With DFT-r2SCAN, we obtain for NpCu2Ge2 (space group I4/mmm) a volume of 17.2 Å³ per atom.

Calculations on Sr2NbMoO6 (space group I4/m) with DFT-r2SCAN yield a density of 5.89 g/cm³ and a cohesive energy of 6.19 eV/atom.

Calculations on UBN (space group Cmcm) with DFT-r2SCAN yield a formation energy of -1.22 eV per atom.

With DFT-r2SCAN, we obtain for K₂LiCuF₆ (space group Fm3̄m) a formation energy of -2.63 eV per atom.

With r2SCAN+rVV10, we obtain for CsHg₃Cl₆ (space group I4/mmm) a computed band gap of 0.00 eV.

With DFT-HSE06, we obtain for KCrO₂F₃ (space group Pmm2) a computed least direct gap of 2.85 eV.

Calculations on Gd₈Mg₄Ni₇ (space group Amm2) with DFT-r2SCAN yield a volume of 21.4 Å³ per atom.

With evGW0, we obtain for Ba₂MgB₆O₁₂ (space group R3̄m) a computed band gap of 8.85 eV. When Ba2MgB6O12 (R-3) is measured, the optical gap is 6.97 eV (single crystal, UV transmission cut-off).

With DFT-r2SCAN, we obtain for NiFeOF₃ (space group C2/m) a largest atomic moment of 3.81 μB, a magnetisation of 0.53 T and a lead of parallel spins over the best other order of -102 meV per magnetic atom.

With DFT-r2SCAN, we obtain for TiVP₂ (space group Pnnm) a density of 4.41 g/cm³, an energy above competing phases of 45 meV/atom, a cohesive energy of 5.10 eV/atom and a states at Fermi level of 0.51 per eV per atom.

With DFT-r2SCAN, we obtain for Sc₂TcO₅ (space group C2/m) a formation energy of -3.00 eV per atom.

With r2SCAN+rVV10, we obtain for PoTeSe (space group R3m) a magnetic moment of 0.00 μB per atom.

Calculations on rhombohedral CsGeI₃ with r2SCAN+rVV10, from the elastic constants yield a longitudinal sound speed of a polycrystal of 2.37 km/s, a shear sound speed of a polycrystal of 1.39 km/s and a Debye temperature from the elastic constants of 131 K.

With DFT-PBE, we obtain for Re₂Ga (space group I4/mmm) a magnetic moment of 0.00 μB per atom.

With DFT-r2SCAN, we obtain for K₂Fe₃As₄ (space group Ibam) a density of 4.30 g/cm³ and a cohesive energy of 3.32 eV/atom.

With DFT-r2SCAN, we obtain for SrCdSi₂O₆ (space group C2/c) a volume of 12.7 Å³ per atom.